SnHgCu2S4 [Pmn21], (010) slab, 13.4-Å-thick slab by optB88-vdW -> surface energy σ 0.5 J m⁻²
Pd12Mo [Im-3] by PBEsol (remark: without LO-TO splitting) -> maximum zone-center phonon frequency (no LO-TO splitting) 231 cm^-1
Cd5STe4 [I-4m2], selenium atom occupying a sulfur lattice site (Se_{S}), 1 out of 5 by PBEsol -> calculated widest gap in the density of states around EF 0.550 eV, calculated HOMO-LUMO energy gap ΔEHL 0.550 eV
FeSi2 [P4/mmm], (110) surface, 9.5 Å film by PBEsol -> vacuum work function 4.9 eV; vs lab value: FeSi2 (Cmce): work function 4.7 eV (film, ultraviolet photoelectron spectroscopy)